Computed values

Compound	Symmetry	System	Method	Remark	Result	measured
Hf2GaBi3	P-4m2, tetragonal	under 3 GPa pressure	r2SCAN	-	lattice constant a 4.002 Å; lattice parameter c 8.739 Å; ρ 12.50 g/cm³; mean nearest-neighbour distance 2.956 Å; first-shell ⟨d⟩ at the Bi site 3.157 Å	-
CdIn4Sb4S	R3m	-	r2SCAN	-	lattice constant a 4.572 Å; lattice parameter c 55.34 Å; ρ 5.424 g/cm³; mean nearest-neighbour distance 2.743 Å	-
WMoRuPt	Pmmm, orthorhombic	-	r2SCAN	-	lattice constant a 3.896 Å; b-axis length 3.903 Å; lattice parameter c 3.927 Å; ρ 16.02 g/cm³; mean nearest-neighbour distance 2.757 Å	-
SnGe2SeTe2	P3m1	-	r2SCAN+rVV10	-	lattice constant a 4.182 Å; lattice parameter c 10.86 Å; ρ 6.038 g/cm³; mean nearest-neighbour distance 2.819 Å	-
ordered Rb0.5K0.5Br	R-3m, rhombohedral	-	r2SCAN	-	lattice constant a 4.780 Å; lattice parameter c 23.49 Å; ρ 3.047 g/cm³; mean nearest-neighbour distance 3.356 Å	-
Cu2SnGeO6	Pmm2	-	r2SCAN+D3(BJ)	not the ground state	lattice constant a 3.040 Å; lattice parameter c 4.981 Å; ρ 5.794 g/cm³; mean nearest-neighbour distance 1.878 Å	-
InGa3Te3Se	P3m1	+0.75% biaxial strain in the (0001) plane	r2SCAN+D3(BJ)	-	lattice constant a 4.089 Å; lattice parameter c 16.91 Å; ρ 5.329 g/cm³; mean nearest-neighbour distance 2.593 Å; minimum first-shell coordination distance d_min of Se 2.660 Å; largest Se–ligand distance in the first coordination shell 2.660 Å	-
Cu3N	Pm-3m, cubic	-	HSE06	-	lattice constant a 3.818 Å; ρ 6.105 g/cm³; mean nearest-neighbour distance 1.909 Å	a = 3.807 Å (ReO3 type), density 5.84 g/cm³ (D0_9)
MnFePtNi3	P4mm, tetragonal	-	PBEsol	-	lattice constant a 2.618 Å; lattice parameter c 10.36 Å; ρ 11.28 g/cm³; mean nearest-neighbour distance 2.501 Å; mean Mn–neighbor distance (12 nearest neighbors) 2.538 Å	-
CrRh2Sn	I4/mmm	-1% uniaxial strain along [110]	r2SCAN	-	lattice constant a 4.085 Å; lattice parameter c 7.223 Å; ρ 10.38 g/cm³; mean nearest-neighbour distance 2.726 Å; minimum first-shell coordination distance d_min of Rh 2.726 Å; largest Rh–ligand distance in the first coordination shell 2.902 Å	unstrained CrRh2Sn (I4/mmm): a = 4.09, c = 7.16 Å
Cs2AuCdI	P4/nmm	at 4 GPa	PBEsol	-	lattice constant a 4.697 Å; lattice parameter c 15.06 Å; ρ 7.016 g/cm³; mean nearest-neighbour distance 3.236 Å; minimum first-shell coordination distance d_min of Au 2.795 Å; largest Au–ligand distance in the first coordination shell 2.795 Å	-
LaPdHgGa2	F222, orthorhombic	-	r2SCAN	-	lattice constant a 6.307 Å; b-axis length 6.342 Å; lattice parameter c 10.48 Å; ρ 9.271 g/cm³; mean nearest-neighbour distance 2.720 Å; mean Hg–neighbor distance (4 nearest neighbors) 2.629 Å	-
TeSe2	C2, monoclinic	-	r2SCAN+D3(BJ)	doubtful	lattice constant a 7.635 Å	-
Li4RaSb2	R-3m, rhombohedral	-	HSE06	-	lattice constant a 4.789 Å; lattice parameter c 26.90 Å; ρ 4.636 g/cm³; mean nearest-neighbour distance 2.923 Å; minimum first-shell coordination distance d_min of Sb 2.784 Å; largest Sb–ligand distance in the first coordination shell 3.031 Å	-
MgCdSSe	R3m, rhombohedral	(0001)-plane biaxial strain: -2.25%	r2SCAN	-	lattice constant a 4.071 Å; lattice parameter c 20.90 Å; ρ 4.115 g/cm³; mean nearest-neighbour distance 2.508 Å; minimum first-shell coordination distance d_min of S 2.466 Å; largest S–ligand distance in the first coordination shell 2.536 Å	-
Ta4W	I4/m, tetragonal	-	r2SCAN	-	lattice constant a 7.350 Å; lattice parameter c 3.255 Å; ρ 17.14 g/cm³; mean nearest-neighbour distance 2.782 Å	-
TiPd4	I4/m	-	r2SCAN	-	lattice constant a 6.227 Å; lattice parameter c 3.845 Å; ρ 10.55 g/cm³; mean nearest-neighbour distance 2.737 Å; mean Ti–neighbor distance (12 nearest neighbors) 2.758 Å	-
Cu2HgPbTe4	I-42m	-	r2SCAN	-	lattice constant a 6.295 Å; lattice parameter c 12.58 Å; ρ 6.964 g/cm³; mean nearest-neighbour distance 2.658 Å; mean Cu–neighbor distance (4 nearest neighbors) 2.582 Å	-
GaAl5P3Sb3	Pmm2, orthorhombic	-	r2SCAN	-	lattice constant a 4.109 Å; b-axis length 12.43 Å; lattice parameter c 5.763 Å; ρ 3.740 g/cm³; mean nearest-neighbour distance 2.460 Å	-
TaNi5	F-43m, cubic	-2.4% uniaxial strain parallel to [111]	r2SCAN	-	lattice constant a 6.497 Å; ρ 11.50 g/cm³; mean nearest-neighbour distance 2.396 Å; minimum first-shell coordination distance d_min of Ta 2.671 Å; largest Ta–ligand distance in the first coordination shell 2.836 Å; avg. transverse strain εT 0.713 %	-
KCoSe2	R3m	-	r2SCAN	-	lattice constant a 3.669 Å; lattice parameter c 21.88 Å; ρ 4.999 g/cm³; mean nearest-neighbour distance 2.631 Å	-
MnPd2Pb	Fm-3m, cubic	-	r2SCAN	-	lattice constant a 6.513 Å; ρ 11.42 g/cm³; mean nearest-neighbour distance 2.820 Å; minimum first-shell coordination distance d_min of Pd 2.820 Å; largest Pd–ligand distance in the first coordination shell 2.820 Å	-
InAlGa2As4	Amm2, orthorhombic	-	HSE06	-	lattice constant a 4.092 Å; b-axis length 8.184 Å; lattice parameter c 11.60 Å; ρ 4.968 g/cm³; mean nearest-neighbour distance 2.480 Å	-
SrCaRh4Sn4	Cmmm, orthorhombic	-	r2SCAN	-	lattice constant a 6.235 Å; b-axis length 11.41 Å; lattice parameter c 6.232 Å; ρ 7.596 g/cm³; mean nearest-neighbour distance 2.763 Å; minimum first-shell coordination distance d_min of Sn 2.591 Å	-